How well do first-principles methods describe CeTa3O9 (C2/m)?

### Volume
| source | value | notes |
|---|---|---|
| r2SCAN+U | 12.04 Å³/atom | calculated |
| lab | 12.00 Å³/atom | diffraction |